Computed values

- C11H18BNO5 (P21, #4): DFT-HSE06 computed least direct gap 5.09 eV, computed band gap with spin-orbit coupling 5.00 eV
- SrCa3Pb2 (Pmc21): DFT-r2SCAN computed least direct gap 0.48 eV, computed band gap with spin-orbit coupling 0.31 eV
- Hg3TeO6 (Ia-3, #206): DFT-HSE06 computed least direct gap 2.56 eV, computed band gap with spin-orbit coupling 2.54 eV, computed least direct gap with spin-orbit coupling 2.54 eV
- CsEuCr2O8 (P-3m1): DFT-HSE06 computed least direct gap 3.35 eV
- ZnMnTe2 (R3m, #160): DFT-HSE06 computed least direct gap 2.32 eV, computed band gap with spin-orbit coupling 2.20 eV; vs experiment: ZnMnTe2 (alloy, F-43m): optical gap = 2.0 eV (UV-vis-NIR absorption edge)
- Cs2PdBi2 (Cmcm): DFT-HSE06 computed least direct gap 1.30 eV, computed band gap with spin-orbit coupling 0.85 eV, computed least direct gap with spin-orbit coupling 0.96 eV
- GaAlO3 (R32, #155): GW (G₀W₀@r²SCAN) computed least direct gap 7.22 eV, quasiparticle weight at valence top 0.80, quasiparticle weight at conduction bottom 0.85, computed band gap with spin-orbit coupling 7.06 eV, computed least direct gap with spin-orbit coupling 7.22 eV; vs experiment: GaAlO3 (alloy, R-3c): band gap = 6.45 eV (film, XPS energy-loss onset)
- orthorhombic scandium molybdate: DFT-HSE06 computed least direct gap 5.24 eV, computed band gap with spin-orbit coupling 5.15 eV
- Ra2CeAmO6 (Fm-3m, #225): DFT-HSE06 computed least direct gap 2.68 eV
- C15H11N3O6 (P-1, #2): r²SCAN+rVV10 computed least direct gap 2.88 eV
- GdTbZn2As2O2 (P4mm, #99): DFT-HSE06 (remark: 4f levels left out) computed least direct gap 1.76 eV
- Sr2CaAsN (Imma, #74): DFT-HSE06 computed least direct gap 1.11 eV, computed band gap with spin-orbit coupling 1.11 eV
- C6H18AsCl2NSi2 (P-1, #2): DFT-HSE06 computed least direct gap 4.84 eV, computed band gap with spin-orbit coupling 4.81 eV
- KAg2NbBr8 (P-1, #2): DFT-HSE06 computed least direct gap 0.94 eV, computed band gap with spin-orbit coupling 0.93 eV
- C14H10N4S2 (P21/c, #14): DFT-HSE06 computed least direct gap 2.89 eV, computed band gap with spin-orbit coupling 2.86 eV
- C13H18Cl2FeN4O (P1, #1): DFT-HSE06 computed least direct gap 3.08 eV
- CsClO2 (Cmcm, #63): DFT-r2SCAN computed least direct gap 3.19 eV
- SrZnOSe (Cmc21): DFT-HSE06 computed least direct gap 3.20 eV, computed band gap with spin-orbit coupling 3.15 eV
- BaGe2O2N2 (Pbcn, #60): DFT-HSE06 computed least direct gap 4.86 eV, computed band gap with spin-orbit coupling 4.83 eV
- Ba2CaCr2F14 (P2/c, #13): DFT-HSE06 computed least direct gap 2.98 eV
- KCuF3 (P4/mbm): DFT-HSE06 computed least direct gap 4.46 eV
- tetragonal La2CoO4 (I4/mmm): DFT-HSE06 computed least direct gap 2.21 eV
- Cs6AuH2Br3 (C2/m, #12): DFT-HSE06 computed least direct gap 3.64 eV, computed band gap with spin-orbit coupling 3.52 eV, computed least direct gap with spin-orbit coupling 3.56 eV
- Ca5MnSe6 (C2/m): DFT-HSE06 computed least direct gap 3.20 eV
- KNa2PtO2 (Pnnm, #58): DFT-HSE06 computed least direct gap 1.73 eV
- C20H10O18Sm2 (P-1, #2): DFT-HSE06 (remark: 4f levels left out) computed least direct gap 3.81 eV
- Ac2CrTeO8 (P-1, #2): DFT-HSE06 computed least direct gap 2.41 eV, computed band gap with spin-orbit coupling 2.41 eV
- PaHTeS (R3m): r²SCAN+rVV10 computed least direct gap 1.37 eV, computed band gap with spin-orbit coupling 0.80 eV
- Na2Cu2UTe4 (C2/m): DFT-HSE06 computed least direct gap 1.05 eV
- CsTl2MgCl5 (Immm, #71): r²SCAN+rVV10 computed least direct gap 4.10 eV, computed band gap with spin-orbit coupling 3.83 eV
- NaSr3TaS6 (R-3c, #167): DFT-HSE06 computed least direct gap 2.18 eV, computed band gap with spin-orbit coupling 2.01 eV, computed least direct gap with spin-orbit coupling 2.01 eV
- Sr2ScGaTe5 (Cmc21, #36): r²SCAN+rVV10 computed least direct gap 0.96 eV, computed band gap with spin-orbit coupling 0.70 eV